DFT results

PET-OMat-S (machine-learned potential) gives PtIr2NiSi4 in Pm (remark: without LO-TO splitting) a top zone-centre optical mode of 442 cm^-1. PBE+D3(BJ) predicts that ordered CdI1.5Cl0.5 in #166 (remark: without LO-TO splitting) has a top zone-centre optical mode of 176 cm^-1. PBEsol predicts that B2 NiGa (biaxially strained by -2% in the (110) plane) (remark: without LO-TO splitting) has a top zone-centre optical mode of 251 cm^-1. PET-OMat-S+D3(BJ) (machine-learned potential) predicts that ordered W0.5Mo0.5S2 in #187 (biaxially strained by +2.25% in the (0001) plane) (remark: without LO-TO splitting) has a top zone-centre optical mode of 453 cm^-1. PBE predicts that IrAl in #221 (at the lattice parameters of FeAl) (remark: without LO-TO splitting) has a top zone-centre optical mode of 378 cm^-1. PBE predicts that BaLaGaO4 in #107 (remark: without LO-TO splitting) has a top zone-centre optical mode of 552 cm^-1. PET-OMAD-S (machine-learned potential) gives wurtzite indium monoantimonide (uniaxially strained by +1.5% along [1-100]) (remark: without LO-TO splitting) a top zone-centre optical mode of 172 cm^-1. Experimentally, unstrained InSb (F-43m) has a highest zone-centre phonon of 179.5 cm⁻¹ (300 K, THz-TDS and far-FTIR reflectivity). MACE-MPA-0 (machine-learned potential) predicts that CaCr2PAs in #107 (remark: doubtful: it relaxed to a cell whose proportions differ from the given one's by over 8%; without LO-TO splitting) has a top zone-centre optical mode of 293 cm^-1. PBE predicts that magnesium titanium trioxide in #160 (remark: without LO-TO splitting) has a top zone-centre optical mode of 708 cm^-1. As measured, MgTiO3 (R-3) has a highest zone-centre phonon of 714 cm⁻¹ (powder, 293 K, Raman spectroscopy). MACE-MPA-0 (machine-learned potential) predicts that chalcopyrite CGSe in #122 (under uniaxial strain of +1% in the [110] direction, other dimensions fixed) (remark: without LO-TO splitting) has a top zone-centre optical mode of 219 cm^-1. When unstrained CuGaSe2 (I-42d) is measured, the highest zone-centre phonon is 257 cm⁻¹ (polarised infrared reflectivity). PBEsol gives SnGeO4 in I41/a (remark: without LO-TO splitting) a top zone-centre optical mode of 766 cm^-1. PBE predicts that ordered HgSe0.4Te0.6 in #160 (biaxially strained by +3% in the (001) plane) (remark: without LO-TO splitting) has a top zone-centre optical mode of 150 cm^-1. PBEsol predicts that Ru2FePb in #225 (remark: without LO-TO splitting) has a top zone-centre optical mode of 194 cm^-1. PBE+D3(BJ) predicts that ordered InTe0.5Se0.5 in #160 (remark: without LO-TO splitting) has a top zone-centre optical mode of 208 cm^-1. PBE gives W3Nb in #221 (remark: without LO-TO splitting) a top zone-centre optical mode of 222 cm^-1. PBEsol predicts that YSeH in #187 (uniaxially strained by +1.2% along [11-20]) (remark: without LO-TO splitting) has a top zone-centre optical mode of 1113 cm^-1.